Calculated properties

When monoclinic LuYLa<sub>2</sub>O<sub>6</sub> (space group No. 6) (under uniaxial strain of -3% in the [100] direction) is calculated with DFT (PBE), the lattice constant a is 5.759 Å, the lattice constant b is 3.788 Å, the lattice constant c is 6.729 Å, the density is 7.215 g/cm³, the mean distance to the nearest neighbour is 2.267 Å and the shortest distance from Lu to its first shell of neighbours is 2.187 Å. We ran DFT (PBE) on cubic PbCsBr<sub>3</sub> (space group No. 221) (2 GPa) and found that its lattice constant a is 5.821 Å, its density is 4.882 g/cm³ and its mean distance to the nearest neighbour is 3.151 Å. Experiment gives PbCsBr3 (orthorhombic, Pnma) at ambient pressure a density of 4.86 g/cm³. Experiment gives PbCsBr3 (perovskite, Pm-3m) at ambient pressure a = 5.874 Å (high-temperature form). When 2H-Ge (biaxial ε<sub>∥</sub> = -1.2%, (0001) plane) is calculated with DFT (PBEsol), the volume is 22.5 Å³ per atom. Experiment gives unstrained Ge (Fd-3m) a volume of 22.64 Å³/atom (298 K, diffraction). We ran DFT (PBE) on a nanosheet of WTe<sub>2</sub> (biaxial in-plane strain ε = -1%) and found that its electron affinity is 3.49 eV. We ran EAM (force field) on trigonal PdNi<sub>2</sub>Co (space group No. 156) and found that its volume is 12.2 Å³ per atom. We ran PET-OMat-S+D3(BJ) (machine-learned potential) on hexagonal ordered W<sub>0.5</sub>Mo<sub>0.5</sub>O<sub>2</sub> (space group No. 187) and found that its lowest optical phonon at the zone centre (negative if imaginary) is 22.25 cm⁻¹. We ran DFT (PBEsol) on cubic perovskite YAlO3 (space group Pm-3m) and found that its density is 5.476 g/cm³, its mean distance to the nearest neighbour is 1.991 Å, its lattice constant a is 3.677 Å and its shortest distance from Al to another atom is 1.838 Å. As measured, YAlO3 (perovskite, Pnma) has a density of 5.35 g/cm³ (from unit-cell volume). We ran r2SCAN meta-GGA on Ti4Si3C (space group Fmmm) and found that its volume is 14.0 Å³ per atom. We ran PBE+U on monoclinic Fe<sub>5</sub>B<sub>3</sub>O<sub>9</sub>F (space group No. 8) and found that its largest spin moment on one atom is 3.760 μB. When orthorhombic ZrAg<sub>2</sub>BaTe<sub>4</sub> (space group No. 35) (1 GPa) is calculated with DFT (PBE) (remark: without LO-TO splitting), the highest zone-center phonon frequency is 238 cm⁻¹. We ran DFT (PBEsol) on GeSiCSn (space group Pmn21) (+3% uniaxial strain along [100]) and found that its volume is 17.0 Å³ per atom. We ran revPBE on hexagonal Sn<sub>3</sub>La<sub>5</sub> (space group No. 193) and found that its density of states within about 0.4 eV of the Fermi level is 1.085 states/eV per atom.